SnZn₃O₄ (P3m1), at 8 GPa
functional: PBEsol
calculated energy band gap: 0.00 eV

ScInYN3 (P-3m1), -0.75% biaxial strain in the (0001) plane
functional: PBE
calculated energy band gap: 0.55 eV

NbCl₄ (C2/m), at 1 GPa
functional: HSE06@PBE
calculated energy band gap: 1.84 eV

MgO (P4₂/mnm)
functional: GW (G0W0@PBEsol)
calculated energy band gap: 5.66 eV
measured: MgO (rock-salt, Fm-3m): band gap = 7.8 eV (approximate)

GeSi₂ (Cm), +1% uniaxial strain along [100]
functional: LDA
calculated energy band gap: 0.31 eV

LuY₂Ni₃Sb₃ (P3m1)
functional: r2SCAN
calculated energy band gap: 0.34 eV

LiBiTi2O6 (R3), +3% biaxial strain in the (0001) plane
functional: GLLB-SC
calculated energy band gap: 4.48 eV

TiSi₂O₆ (C222)
functional: HSE06
calculated energy band gap: 6.00 eV

KBaF3 (Pm-3m)
functional: GW (G0W0@PBE)
calculated energy band gap: 7.56 eV

fluorite-type NiSi₂, -1% uniaxial strain along [110]
functional: r2SCAN
calculated energy band gap: 0.00 eV

Ge₃SiO₈ (Cmmm), +1.5% biaxial strain in the (001) plane
functional: HSE06@PBE
calculated energy band gap: 4.11 eV

zinc-blende SiC, +3.6% shear strain between [001] and [110]
functional: PBEsol
calculated energy band gap: 1.02 eV
measured: unstrained SiC (3C, F-43m): band gap = 2.2 eV (298 K)

CaSnO₂ (P4mm)
functional: HSE06@PBE
calculated energy band gap: 2.13 eV

orthorhombic SnSe (Pnma)
functional: LDA
calculated energy band gap: 0.34 eV
measured: band gap = 0.9 eV (Pnma, indirect)

Zr₂P₂ClBr, ultrathin sheet
functional: HSE06@PBE
calculated energy band gap: 0.56 eV

BaPbZr2O6 (Pmm2)
functional: LDA
calculated energy band gap: 3.33 eV

Mn₂PBr (R3̄m), on the lattice of Mn2PCl
functional: PBE
calculated energy band gap: 0.52 eV

Li₂MgCd (Fm3̄m)
functional: LDA
calculated energy band gap: 0.00 eV

FeSi-type OsSi (P213)
functional: LAK
calculated energy band gap: 0.74 eV
measured: band gap = 0.34 eV (direct)

Y₃Sc₂InN₆ (P2/m), -1.5% uniaxial strain along [100]
functional: PBEsol
calculated energy band gap: 0.41 eV

TiSiO4 (P2), +0.8% uniaxial strain along [010]
functional: HSE06
calculated energy band gap: 5.75 eV

ZnTe (F-43m)
functional: GW (G0W0@PBE)
calculated energy band gap: 1.74 eV
measured: band gap = 2.39 eV (2 K)

ZnHgSSe (R3m), -2% uniaxial strain along [11-20]
functional: PBE+D3
calculated energy band gap: 0.22 eV

defect chalcopyrite ZnGa₂S₄, +1% uniaxial strain along [100], other dimensions held
functional: LDA
calculated energy band gap: 2.15 eV